DFT results

antiperovskite Mg<sub>3</sub>NSb, biaxially strained by -1.6% in the (001) plane; r2SCAN; theoretical bandgap 1.12 eV [experiment: Mg3NSb (Pm-3m): smallest direct gap 1.3 eV (film, 295 K, optical absorption onset)]
LiC (Immm); PBEsol; atomic volume 11.4 A^3/atom [experiment: volume 11.99 Å³/atom (diffraction)]